dhcp Pd (P63/mmc) was studied in WC, where its density of electronic states g(E) within roughly 0.2 eV on either side of the Fermi level equals 2.251 states/eV per atom and its average Fermi velocity equals 2.324 10⁵ m/s. Sn2Nb (Fddd, no. 70) (+1% [010] uniaxial strain) was studied in DFT (LDA), where its density of electronic states g(E) within roughly 0.4 eV on either side of the Fermi level equals 0.520 states/eV per atom, its strain energy E_s equals 0.896 meV/atom and its σ_uniaxial (tensile > 0) equals 1.338 GPa. Within DFT-PBEsol, La2FeP2Se (P-6m2) is found to have a net spin moment of 0.67 μB per atom. Within rigid-ion Morse (force field), Sn2ZrBa3O9 (Cmmm, no. 65) ((001) plane strained biaxially by -0.75%) is found to have an atomic volume of 14.1 Å³ per atom. Within DFT-PBEsol, GaCr2AuO4 (C2/m, no. 12) ((001) plane strained biaxially by +2%) (remark: not the ground state) is found to have a density of electronic states g(E) within roughly 0.2 eV on either side of the Fermi level of 0.404 states/eV per atom, a spin polarization around the Fermi energy of 16.73 %, a maximum atom-resolved spin moment of 2.202 μ_B, a strain energy E_s of 7.278 meV/atom and a direction-averaged in-plane stress σ_ip (positive for tension) of 4.174 GPa. Within DFT-PBE, HfC (R3m, no. 160) is found to have a D_calc of 9.944 g/cc, a mean NN distance of 2.169 angstrom, a unit-cell parameter a of 3.623 angstrom, a lattice constant c of 92.36 angstrom and an average distance from the Hf site to its 4 nearest neighbors of 2.181 angstrom. Measurements on HfC (Fm-3m) find a density of 12.6 g/cm³ (theoretical density). Within SevenNet-l3i5 (machine-learned potential), Si2GeSn (Pmm2, no. 25) ((001) plane strained biaxially by -0.8%) is found to have an atomic volume of 24.3 Å³ per atom. AlAgMo3Nb3 (Pmm2, no. 25) was studied in PET-OMat-S (machine-learned potential), where its B_0 equals 169 GPa. ZrN (P63/mmc, no. 194) was studied in DFT-PBEsol, where its density of electronic states g(E) within roughly 0.2 eV on either side of the Fermi level equals 0.263 states/eV per atom. MnTiFe4O8 (Imm2, no. 44) was studied in PBE+U, where its atomic volume equals 11.5 Å³ per atom. Al3YLa2O9 (P-3m1, no. 164) (+1.6% [11-20] uniaxial strain) was studied in DFT-PBE, where its calculated smallest direct gap equals 3.350 eV. Within GW (G0W0@PBE), diamond cubic Si is found to have a calculated E_g of 1.13 eV. Measurements on it find a band gap of 1.11 eV (diamond, 298 K). Within SevenNet-0 (machine-learned potential), Ta6GeSi (Pm-3, no. 200) ((110) plane strained biaxially by -1%) is found to have a strain energy E_s of 2.676 meV/atom and a direction-averaged in-plane stress σ_ip (positive for tension) of -2.528 GPa. GeCO4 (P4/nbm, no. 125) was studied in MACE-MPA-0 (machine-learned potential), where its atomic volume equals 8.2 Å³ per atom. NbP (P-6m2, no. 187) was studied in MACE-MPA-0 (machine-learned potential) (remark: without LO-TO splitting), where its highest optical phonon frequency at Γ equals 260 cm-1. When NbP (I41md) is measured, the highest zone-centre phonon is 391 cm⁻¹ (single crystal, Raman at room temperature). Al3YO6 (R3, no. 146) was studied in DFT-PBEsol, where its D_calc equals 4.587 g/cc, its mean NN distance equals 1.907 angstrom, its unit-cell parameter a equals 5.027 angstrom, its lattice constant c equals 13.19 angstrom and its average distance from the Y site to its 6 nearest neighbors equals 2.294 angstrom. Within r2SCAN+rVV10, CdI2-type ZrSe2 is found to have a calculated smallest direct gap of 1.331 eV. As measured, ZrSe2 (P-3m1) has a smallest direct gap of 1.61 eV. Within PET-OMat-S (machine-learned potential), Mn4ZrCaSi4 (C2/m, no. 12) is found to have an E_f of -0.53 eV atom⁻¹. HfLi8O6 (R-3, no. 148) was studied in DFT-PBEsol (remark: doubtful), where its electron effective mass equals 1.53 m_e. Re2S3Te (P3m1, no. 156) was studied in DFT-r2SCAN, where its density of electronic states g(E) within roughly 0.2 eV on either side of the Fermi level equals 0.558 states/eV per atom, its spin polarization around the Fermi energy equals 21.67 % and its maximum atom-resolved spin moment equals 0.729 μ_B. hexagonal BaCl2 (-1% [0001] uniaxial strain) was studied in DFT-PBEsol, where its atomic volume equals 28.4 Å³ per atom. Measurements on unstrained BaCl2 (Fm-3m) find a volume of 32.95 Å³/atom (diffraction). PtPd2NiSi4 (Pm) (-2% biaxial strain in the (001) plane) was studied in DFT-PBE, where its density of electronic states g(E) within roughly 0.2 eV on either side of the Fermi level equals 0.328 states/eV per atom, its strain energy E_s equals 8.467 meV/atom and its direction-averaged in-plane stress σ_ip (positive for tension) equals -4.546 GPa. Within PET-OMat-S (machine-learned potential), CdTiN2 (R-3m) (remark: without LO-TO splitting) is found to have a highest optical phonon frequency at Γ of 590 cm-1. Within B3LYP, AlIn3P3As (R3m, no. 160) is found to have a calculated E_g of 1.79 eV. Within DFT-PBEsol, Fe2Si3 (P-4c2) (+2.25% biaxial strain in the (001) plane, other dimensions held) is found to have a mean NN distance of 2.233 angstrom, a min. Si–1NN distance of 2.216 angstrom and a longest Si bond length in the first coordination shell of 2.472 angstrom. Within EAM (force field), Co2Cu2Pt (R3m, no. 160) is found to have a lowest ω_opt(Γ) (< 0 if imaginary) of 51.33 cm-1. Within PET-MAD-S 1.6 (machine-learned potential), Mg10SSe8Te (Cm, no. 8) is found to have an atomic volume of 26.6 Å³ per atom. 10H-SiC (P3m1, no. 156) ((0001) plane strained biaxially by +1.2%) was studied in MEAM (force field), where its strain energy E_s equals 5.521 meV/atom and its direction-averaged in-plane stress σ_ip (positive for tension) equals 7.018 GPa. zinc-blende ZnSe (F-43m) (+1% biaxial strain in the (001) plane) was studied in HSE06@PBE, where its calculated E_g equals 2.28 eV. Measurements on unstrained ZnSe (F-43m) find a band gap of 2.82 eV. Within HSE06@PBE, HfGeSi2O8 (Pmmm, no. 47) is found to have a calculated smallest direct gap of 3.495 eV. Within SCAN, MoW3 (C2/m, no. 12) (Immm ordering) is found to have a density of electronic states g(E) within roughly 0.4 eV on either side of the Fermi level of 0.473 states/eV per atom. Within DFT-PBEsol, CdZnO2 (R-3m) is found to have an E_f of -1.18 eV atom⁻¹.